First-principles data

Calculations on Ba1 N2 Si1 [#160] (on the lattice of PbSiN2) with PBE+D3(BJ) yield an average nearest-neighbor distance ⟨d_NN⟩ of 1.916 Å and an average distance from the Ba site to its 3 nearest neighbors of 2.407 Å. Calculations on 1T-SnSSe with optB88-vdW yield an elastic stiffness c33 of 30.40 GPa and an elastic stiffness c44 of 10.06 GPa. With HSE06, we obtain for KLaZr2O6 [I-42m] a theoretical min. direct gap of 5.449 eV. With PBE, we obtain for Au1 Sb1 Te2 [#160] (-1.5% biaxial strain in the (11-20) plane) a volume of 27.5 Å3/atom. With PBEsol, we obtain for SnSi3O8 [Immm] a theoretical band gap E_g of 3.56 eV. With PBE, we obtain for B20 CoSi [P213] (+2% uniaxial strain along [001], other dimensions held) a lowest zone-center optical phonon frequency (negative if imaginary) of 173.9 cm-1. In experiments on GeS (Pnma), the smallest direct gap is 1.6 eV (single crystal, room-temperature absorption). With RPBE, we obtain for GeS [R3m] (remark: doubtful: it relaxed to a cell whose proportions differ from the given one's by over 8%) a theoretical min. direct gap of 0.793 eV. With PBEsol, we obtain for CaCrO4 (calcium chromate) [#141] a lowest zone-center optical phonon frequency (negative if imaginary) of 63.44 cm-1, an average electronic part of the relative permittivity of 3.694, a directionally averaged long-wavelength refractive index of 1.922 and a signed birefringence (n_ε − n_ω) of 0.117.